Calculated properties

1. SnSiO4 [P21/c], (001) biaxial strain, ε = -2.4%: r2SCAN meta-GGA hole mass (harmonic mean over directions) 1.409 m_e, energy relative to the unstrained cell 17.41 meV/atom, mean in-plane stress, positive in tension -11.88 GPa
2. Sb [P63/mmc]: GGA-PBE density 7.356 g/cm³, mean distance to the nearest neighbour 3.322 Å, lattice constant a 3.458 Å, lattice constant c 5.310 Å, shortest distance from Sb to another atom 3.322 Å; vs observed: a = 3.33, c = 5.23 Å (diffraction); Sb (metallic, hexagonal, R-3m): density 6.684 g/cm³
3. HfTaNbC3 [P3m1]: r2SCAN meta-GGA volume 11.6 Å³/atom
4. ZrSiS [P4/nmm]: GGA-PBEsol density 5.058 g/cm³, mean distance to the nearest neighbour 2.589 Å, lattice constant a 3.522 Å, lattice constant c 8.011 Å, mean distance from the Zr site to its 9 nearest neighbours 2.726 Å; vs observed: density 4.96 g/cm³ (tetragonal, calculated from X-ray cell), a = 3.545, c = 8.058 Å (tetragonal PbFCl type, single crystal, 293 K, single-crystal X-ray diffraction)